Simulation summary

Crystal  Space group  System  Theory  Result  measured
ordered LiZnAs0.75P0.25  P-43m  aluminum replacing zinc (AlZn), substituted fraction x = 1/8  PBEsol  a-axis length 5.850 Å; average distance from the dopant site to its 4 nearest neighbors 2.510 Å; change in average atomic volume 1.108 %  -
BaFe2P2  I4/mmm  -  PBEsol  a-axis length 3.781 Å; c-axis lattice parameter 12.13 Å; theoretical density 5.954 g/cc; mean nearest-neighbour distance 2.405 Å; minimum nearest-neighbour distance 2.180 Å  a = 3.84, c = 12.442 Å
NbMoSe4  P-6m2  arsenic replacing selenium (AsSe) (next to 3 Nb), x_As = 2.78%  PBE+D3(BJ)  a-axis length 3.365 Å; c-axis lattice parameter 12.22 Å; average distance from the dopant site to its 3 nearest neighbors 2.577 Å; change in average atomic volume -0.420 %  -
Hf3ZrC3N  R3m  -  PBEsol  a-axis length 3.253 Å; c-axis lattice parameter 31.80 Å  -
ZrNb3C4  R-3m  N substituting for C (next to 6 Nb), 1 in 16  PBEsol  a-axis length 3.181 Å; c-axis lattice parameter 31.15 Å; average distance from the dopant site to its 6 nearest neighbors 2.270 Å; change in average atomic volume -0.189 %  -
ordered TiGa0.75Al0.25  Pmmm  lead replacing gallium (PbGa) (site 1 of 3), substituted fraction x = 1/12  PBEsol  a-axis length 2.795 Å; b-axis lattice constant 5.580 Å; c-axis lattice parameter 7.978 Å; average distance from the dopant site to its 12 nearest neighbors 2.875 Å; change in average atomic volume 1.996 %  -
FeNi5Ga2N2  I4/mmm  indium replacing nickel (InNi) (site 1 of 2), x_In = 10%  PBE  a-axis length 5.530 Å; c-axis lattice parameter 7.572 Å; average distance from the dopant site to its 2 nearest neighbors 2.442 Å; change in average atomic volume 6.239 %  -
ordered Mg0.5Zn0.5O  C2/m  -  r2SCAN  a-axis length 9.943 Å; b-axis lattice constant 2.999 Å; c-axis lattice parameter 5.183 Å; theoretical density 5.312 g/cc; mean nearest-neighbour distance 2.108 Å; lattice angle β of the conventional cell 100.0 deg  -
Ga2AlAs3  P1  -  PBE  a-axis length 4.076 Å; b-axis lattice constant 7.046 Å; c-axis lattice parameter 10.76 Å  -
VW3Ge2Si6  C2/m  -  PBEsol  a-axis length 7.903 Å; b-axis lattice constant 4.542 Å; c-axis lattice parameter 9.068 Å; theoretical density 9.347 g/cc; mean nearest-neighbour distance 2.586 Å; lattice angle β of the conventional cell 90.09 deg  -
NaCdSb  Pnma  gallium replacing cadmium (GaCd), substituted fraction x = 1/8  r2SCAN  a-axis length 7.927 Å; b-axis lattice constant 4.784 Å; c-axis lattice parameter 8.474 Å; average distance from the dopant site to its 4 nearest neighbors 2.836 Å; change in average atomic volume -0.562 %  -
ordered WS0.5Se1.5  P3m1  iron replacing tungsten (FeW) (next to 6 Se), x_Fe = 12.5%  rev-vdW-DF2  a-axis length 3.271 Å; c-axis lattice parameter 12.85 Å; average distance from the dopant site to its 6 nearest neighbors 2.463 Å; change in average atomic volume -0.397 %  -